DFT results

an optimally tuned hybrid with spin-orbit coupling predicts that Au2Ga2TeS3 (#5) has a calculated VBM–CBM gap of 1.82 eV.

When NbO2 (I41/a) is measured, the band gap is 0.88 eV. r²SCANh predicts that distorted-rutile niobium dioxide (#88) has a calculated VBM–CBM gap of 1.38 eV.

r²SCAN gives rocksalt yttrium bismuthide (#225) a G of 36 GPa and a Young's modulus of 90 GPa.

r²SCANh predicts that Ca7Pd8ScTe8O48 (P1) has a mass density of 5.42 g cm⁻³ and an E_hull (compound itself excluded from the hull) of 15 meV per atom.

r²SCAN gives ZrNbP(210) (#62) a γ_surf of 2.00 J m⁻².

r²SCAN gives AlSi31O64 (#5) (remark: the magnetic order is undecided) a largest local moment of 0.15 μB, a magnetisation μ0M of 0.01 T and a magnetic energy difference ΔE = E_other − EFM (lowest-energy other order) of 26 meV per magnetic atom.

the study of adsorption in HSE06 (starting from r²SCAN's structures) gives LaAu2Al3(11-3) (#12) a ΔE_ads(OH) at the HSE06 level of -1.48 eV, a HSE06-calculated chlorine adsorption energy ΔE_Cl of -1.92 eV and a HSE06 adsorption energy of Cl relative to that of OH of -0.435 eV.

As measured, InP (zinc blende (B3), F-43m) has a highest zone-centre phonon of 306.9 cm⁻¹ (confocal micro-Raman). HSE06+D3 predicts that wurtzite indium phosphide (remark: without LO-TO splitting) has a highest-frequency Γ mode without LO–TO splitting of 353 cm-1.

r²SCAN predicts that GeMoO2 (#166) has a V/N of 11.7 Å^3/atom.

r²SCAN+rVV10 gives RuSi8As8S7(01-1) (#1) a γ_surf of 0.28 J m⁻².

r²SCAN predicts that Ba2Ni (#12) has a G of 6 GPa and a Young's modulus of 16 GPa.

an estimate of Ce³⁺'s light (PBEsol ΔSCF and a learned potential's force constants) gives LaAg(CO3)2 (#26) (remark: in a strongly distorted host) an estimated Stokes shift for trivalent cerium of 0.35 eV and an est. emission FWHM per band (Ce³⁺ doublet, 300 K) of 250 meV.

r²SCAN+rVV10 gives Sc4Sb3Se (Cmmm) a bulk elastic modulus of 75 GPa.

r²SCAN gives Ir31Cu (#221) (NM calculation) a mass density of 22.10 g cm⁻³, a cohesive energy of the solid of 7.01 eV/atom and an electronic DOS g(EF) of 0.749 per eV per atom.

r²SCAN predicts that BeRe2O8 (P-4m2) (no spin) has a V/N of 25.1 Å^3/atom.

r²SCAN predicts that a neutral nickel-site vacancy in SrNi3 (#166) has a change in net spin moment caused by a single vacancy of -0.02 μB.